According to GGA-PBEsol, B substituting for C in HfNbCN in R3m (1 in 7) has an electronic DOS in a window of about ±0.4 eV centered on the Fermi energy of 0.314 states/eV per atom.
According to r2SCAN+SOC, a neutral mercury vacancy defect (v_Hg) (site 4 of 4) in ZnHg2Te3 in P1 (24-atom supercell, elemental reference states) (remark: doubtful: it includes the strain energy of another functional's geometry) has a defect formation energy of 1.4 eV.
At the GGA-PBEsol level, a neutral Hg-on-Pb antisite in Ti4HgPbC2 in P-6m2 (32-atom cell) shows an electronic DOS in a window of about ±0.4 eV centered on the Fermi energy of 0.507 states/eV per atom.
At the MACE-MPA-0 (machine-learned potential) level, CsRbPtCl6 in F-43m shows an isotropic shear modulus μ (Hill approximation) of 5.94 GPa, a polycrystalline Young's modulus (Hill) of 14.69 GPa, a highest zone-center phonon frequency of the computed cell of 320.9 cm-1, a Poisson's ratio (Voigt–Reuss–Hill average) of 0.238, a v_L (polycrystal) of 2.205 km/s and a transverse wave speed c_T in a polycrystalline solid of 1.294 km/s.
At the HSE06@PBE level, YGe2SbTe5 in P3m1 shows a calculated largest energy gap near the Fermi level of 0.749 eV and a calculated energy separation between the highest filled and lowest empty states of 0.749 eV.
According to GGA-PBEsol, a neutral germanium vacancy defect (v_Ge) (6-fold site) in ordered SnGe1.5Si0.5N4 in C2/m (28 atoms/cell) has a mean outward relaxation of the nearest neighbours around the defect of 0.093 Å and a max. displacement of host atoms of 0.251 Å.
According to vdW-DF2, Co2LaB2 (1 0 0) in I4/mmm (3.6 Å thin film) (remark: doubtful: it includes the strain energy of another functional's geometry) has a specific surface energy of 1.9 J m⁻².
According to HSE06@PBE, zinc-blende gallium(III) arsenide (1 1 0) in F-43m (4.1 Å thin film) has an electron affinity (EA) of 3.4 eV. Experimentally, the (110) surface of GaAs (F-43m) has an electron affinity of 4.07 eV (single crystal, (110) face, photoelectric threshold minus gap).
At the optB88-vdW level, MoW2TaSe8 in Pmm2 shows an electronic DOS in a window of about ±0.4 eV centered on the Fermi energy of 0.334 states/eV per atom.
At the PET-OMat-S (machine-learned potential) level, zinc incorporated on the gallium sublattice (Zn_Ga) (site 2 of 3) in ordered Ga0.5Al0.5As in P3m1 (1/9 substitution) shows a substitution energy of 0.5 eV.
According to RPBE, a 2D slab of ordered PdPtTe0.5Se1.5S2 (remark: doubtful: it includes the strain energy of another functional's geometry) has an alloy formation energy referenced to the corresponding PdPtSe2S2 and PdPtTe2S2 sheets of -0.776 meV/atom.
According to PBE+D3(BJ), tellurium incorporated on the iodine sublattice (Te_I) (site 4 of 4) in BiI (bismuth monoiodide) in P-1 (1/16 substitution) has a cell parameter a of 4.387 Å, a length of lattice vector b of 7.416 Å, a cell length c of 19.87 Å, an average nearest-neighbor distance at the 2-coordinate dopant site of 2.995 Å and a ΔV/V (per-atom volumes) of -1.333 %.
According to GGA-PBE, the (001) surface of TiW in P21/m (15.4 Å film) (remark: doubtful: it includes the strain energy of another functional's geometry) has a specific surface energy of 2.5 J m⁻².
According to PBE+rVV10L, 2H-silicon carbide (10-10) in P6_3mc (H-terminated 8.0 Å slab) has an electron affinity (EA) of 2.1 eV.
At the SevenNet-l3i5 (machine-learned potential) level, a neutral oxygen vacancy defect (v_O) (next to 2 Mg and 2 Zn) in ordered Mg0.5Zn0.5O in C2 (36-atom supercell, elemental reference states) shows a defect formation energy of 5.0 eV.
According to r²SCAN, a (101)-oriented slab of NiRuSi4 (approximately 13 Å thick, {111} in cubic notation, with germanium replacing the outermost silicon) has an electronic DOS in a window of about ±0.2 eV centered on the Fermi energy of 0.272 states/eV per atom.
At the GGA-PBE level, SnInPd (11-20) in P3m1 (3.4 Å thin film) shows a specific surface energy of 0.6 J m⁻².
According to GGA-PBE, anatase titania (1 1 0) in I4_1/amd (6.7 Å thin film) has an average distance from each atom to its closest neighbor of 1.859 Å, a geometric slab thickness excluding atomic radii of 5.636 Å and a minimum nearest-neighbour distance of 1.797 Å.
According to GGA-PBEsol, ZnAsS (0 1 0) in Pnma (7.4 Å thin film) has a calculated band-gap energy of 0.3 eV.
According to SevenNet-0 (machine-learned potential), a neutral tellurium vacancy defect (v_Te) in ordered ZrSSe0.5Te0.5 in P3m1 (24-atom supercell, elemental reference states) (remark: doubtful: it includes the strain energy of another functional's geometry) has a defect formation energy of 1.8 eV.
According to GGA-PBEsol, the (100) surface of SiO2 in Pna21 (10.2 Å film) has a calculated minimum direct band gap of 2.384 eV. In experiments on bulk SiO2 (P42/mnm), the optical gap is 8.75 eV (single crystal, 290 K, optical absorption threshold).
At the PET-OMat-S (machine-learned potential) level, a 2D slab of ordered InSe0.5S0.5 in P-3m1 (number of layers: 1) (remark: doubtful: it includes the strain energy of another functional's geometry) shows a formation energy per atom of -0.5 eV atom⁻¹.
According to LDA, beta-tin (1 1 0) in I4_1/amd (8.2 Å thin film) (remark: doubtful: the k-mesh, or the interpolation on it, may be too coarse) has an electronic DOS in a window of about ±0.2 eV centered on the Fermi energy of 0.657 states/eV per atom.
At the GGA-PBEsol level, a neutral aluminum vacancy defect (v_Al) in Al4CuRu in I422 (24-atom supercell, elemental reference states) shows a defect formation energy of 1.8 eV.
At the GGA-PBE level, MgKAs (11-20) in P6_3mc (4.5 Å thin film) shows a calculated band-gap energy of 1.0 eV.
According to GGA-PBEsol, carbon incorporated on the nitrogen sublattice (C_N) in MoN (molybdenum mononitride) in P6_3/mmc (1/16 substitution) has an electronic DOS in a window of about ±0.4 eV centered on the Fermi energy of 0.386 states/eV per atom.
According to GGA-PBEsol, ordered PbS0.5Se0.5 (11-20) in R-3m (4.2 Å thin film) has an average distance from each atom to its closest neighbor of 2.727 Å, a geometric slab thickness excluding atomic radii of 1.983 Å and a minimum nearest-neighbour distance of 2.696 Å.
At the SevenNet-l3i5+D3(BJ) (machine-learned potential) level, ordered MgS0.8Te0.2 (1 0 0) in I-4m2 (4.1 Å thin film) shows a specific surface energy of 0.6 J m⁻².
At the GGA-PBEsol level, a 2D slab of GeAsSe shows a valence band maximum below the vacuum level of 5.7 eV.
At the GGA-PBE level, Ga3Al3As5Sb in P3m1 shows a cell parameter a of 4.125 Å and a cell length c of 20.21 Å.
At the rVV10 level, PbGeSi6C6Sn2 in Pm shows a V/N of 16 Å3/atom.
According to GGA-PBEsol, tin incorporated on the indium sublattice (Sn_In) in corundum-type indium(III) oxide in R-3c (12.5% Sn substitution) has a cell parameter a of 5.532 Å, a cell length c of 14.56 Å, an average nearest-neighbor distance at the 6-coordinate dopant site of 2.126 Å and a ΔV/V (per-atom volumes) of 1.180 %.